According to BLYP, 1T-GeI₂ (remark: it relaxed far from the starting structure) has a heat of formation of -0.36 eV atom⁻¹. When it is measured, the formation enthalpy is -92 kJ/mol (298 K).

At the LDA, Reuss's bound, as under hydrostatic pressure level, YAB (YAl₃B₄O₁₂) shows a B0 of 200 GPa.

At the HSE06 level, CsTa₃O₁₂Se₂ (P3̄m1) shows a calculated electronic band gap of 4.17 eV.

According to revPBE+D3, ε-FeSi (P213) has an a-axis lattice constant of 4.377 angstrom. Experiment gives it a = 4.489 Å (B20, 298 K).

According to rev-vdW-DF2, cubic ZnKF₃ has an elastic tensor component C33 of 131 GPa, an elastic tensor component C44 of 33.7 GPa and an elastic tensor component C66 of 33.7 GPa. When it is measured, the C44 is 38.1 GPa.

According to vdW-DF-cx, Bi4Si3O12 (I-43d) has a rigidity modulus μ of the isotropic aggregate of 53.7 GPa, an E (polycrystalline average) of 127 GPa, an isotropic Poisson's ratio of 0.188, an elastic tensor component C11 of 146 GPa, an elastic tensor component C12 of 28.9 GPa and an elastic tensor component C13 of 28.9 GPa.

At the revPBE level, ZnNd₂BaO₅ (I4/mcm) shows a heat of formation of -2.58 eV atom⁻¹.

At the AM05 level, filled skutterudite Ru₄LaP₁₂ shows an elastic tensor component C33 of 319 GPa, an elastic tensor component C44 of 108 GPa and an elastic tensor component C66 of 108 GPa.

At the PBEsol level, stannite SnCoCu₂S₄ shows a heat of formation of -0.33 eV atom⁻¹.

At the r2SCANh level, covellite CuS (P63/mmc) shows an a-axis lattice constant of 3.776 angstrom and a c lattice constant of 16.334 angstrom. In experiments on it, a = 3.8, c = 16.36 Å (covellite).

At the vdW-DF-cx level, rock-salt HoN shows an a-axis lattice constant of 4.832 angstrom. Experimentally, HoN (Fm-3m) has a = 4.87 Å.

At the MS2 level, fluorite CdF₂ (Fm3̄m) shows an a-axis lattice constant of 5.392 angstrom. Measurements on it find a = 5.391 Å (powder X-ray diffraction).

At the r2SCAN, corrected for spin-orbit coupling level, SnSr₂S₃F₂ (Pnma) shows a calculated smallest valence-to-conduction band separation at the same k-point of 2.52 eV.

According to B3LYP, α-NiS (P6₃/mmc) (remark: in its own antiferromagnetic order) has a magnetic moment of 0.00 μ_B/atom.

At the HSE06 level, PbCl2-type BaBr₂ shows an a-axis lattice constant of 8.334 angstrom, a lattice parameter b of 5.034 angstrom and a c lattice constant of 9.999 angstrom. As measured, it has a = 8.276, b = 4.956, c = 9.919 Å (quoted from Brackett et al., on the paper's own axes).

At the BLYP level, Nb₄GaS₈ (F4̄3m) shows a Nb spin moment of 0.00 μB.

According to r2SCAN+U, alpha-Fe2O3 (R-3c) has a B0 of 215 GPa. In experiments on it, the bulk modulus is 202.7 GPa (hematite, polycrystal, 298 K, isothermal, ultrasonic interferometry).

At the PBE0 level, Ca5(PO4)3F (P63/m) shows a calculated electronic band gap of 8.19 eV.

According to BLYP, MnLuO₃ (P6₃cm) has an a-axis lattice constant of 6.117 angstrom and a c lattice constant of 11.559 angstrom. When MnLuO3 (P63cm) is measured, a = 6.046, c = 11.407 Å (diffraction).

At the optB88-vdW level, KAg2PS4 (I-42m) shows a calculated electronic band gap of 0.95 eV. When KAg2PS4 (I-42m) is measured, the band gap is 2.92 eV (powder, optical absorption edge).

According to B3LYP, stannite SnCdCu₂Se₄ (I4̄2m) has an a-axis lattice constant of 5.979 angstrom and a c lattice constant of 11.728 angstrom. When SnCdCu2Se4 (I-42m) is measured, a = 5.826 Å (tetragonal).

At the r2SCANh level, HgBaSe₂ (Pmc2₁) shows a calculated smallest valence-to-conduction band separation at the same k-point of 1.71 eV. In experiments on HgBaSe2 (Pmc21), the band gap is 1.56 eV (optical diffuse reflectance spectroscopy).

At the HISS level, double perovskite FeNaCs₂Cl₆ (r2SCAN+U+rVV10 relaxed structure) shows a calculated electronic band gap of 3.89 eV. As measured, FeNaCs2Cl6 (Fm-3m) has a band gap of 2.07 eV.

At the r2SCAN0 level, antifluorite K₂S shows a mean atomic volume of 33.7 Å3/atom. Measurements on K2S (Fm-3m) find a volume of 33.65 Å³/atom (diffraction).